Simulation summary

## hexagonal caesium nickel fluoride, magnetic ordering: ferromagnetic
WC results
maximum local spin moment: 1.663 Bohr magnetons
measured: CsNiF3 (P63/mmc): ordered moment 2.26 μB (for Ni, neutron diffraction)